formula & symmetry & functional & computed Eg^dir [eV] & measured \\
\hline
CsSn2Br5 & I4/mcm & PBE0-1/3 & 4.531 & optical gap 3.3 eV (powder, diffuse reflectance) \\